First-principles data

3R-MoSe₂ | HSE06@PBE | calculated electronic band gap: 1.15 eV [lab value: MoSe2 (3-layer polytype, R3m): optical gap = 1.51 eV (nanostructure, 2 layers, photoluminescence)]
trigonal BaSrPt₂As₂ in P3̄m1 | DFT (PBE) | cell volume per atom: 25.7 Å³ per atom
SnO₂, two-dimensional (2D) nanosheet, parallel-stacked bilayer with O directly above non-interfacial O | PBE+D3(BJ) | ionisation energy: 8.29 eV
tetragonal SiGeC₆ in P4̄m2, 1/1 SL | DFT (r2SCAN) | electron effective mass m*: 0.46 mₑ